According to SCAN, LiPdP (space group F-43m, #216) has an average volume per atom of 14.7 Å3/atom.

According to WC, Ba2STe (space group P4/mmm) has an average volume per atom of 37.3 Å3/atom.

At the HISS level, WTaSi2C4 (space group P3m1, #156) shows an average volume per atom of 11.6 Å3/atom.

According to PET-OMAD-S+D3(BJ) (machine-learned potential), ScBi2AsSe4Te2 (space group Cm) has an average volume per atom of 25.5 Å3/atom.

Measurements on Sr2P2O7 (Pna21) find a volume of 14.42 Å³/atom (diffraction). According to MACE-MPA-0+D3(BJ) (machine-learned potential), Sr2P2O7 (space group C2/m, #12) has an average volume per atom of 14.8 Å3/atom.

According to DFT-PBEsol, MgLi2SiTe4 (space group I-42m) (+2% uniaxial strain along [100]) has an average volume per atom of 29.7 Å3/atom.

According to PET-OMat-S (machine-learned potential), NaLuTe2 (space group P-3m1, #164) has an average volume per atom of 31.5 Å3/atom.

At the DFT-r2SCAN level, K2Li2TiTe4 (space group C222, #21) shows an average volume per atom of 33.4 Å3/atom.

According to DFT-HSE06, LuTi2Al3Ga (space group Fmm2, #42) has an average volume per atom of 17.7 Å3/atom.

In experiments on MgSiO3 (Pbca) at ambient pressure, the volume is 10.42 Å³/atom (diffraction). According to SCAN, MgSiO3 (space group R32, #155) (under an applied pressure of 8 GPa) has an average volume per atom of 8.3 Å3/atom.

In experiments on InP (F-43m), the volume is 25.03 Å³/atom (diffraction). According to SCAN+rVV10, wurtzite InP (space group P63mc, #186) has an average volume per atom of 25.3 Å3/atom.

At the DFT-HSE06 level, Y6InAgZn4 (space group I4/mmm, #139) shows an average volume per atom of 23.9 Å3/atom.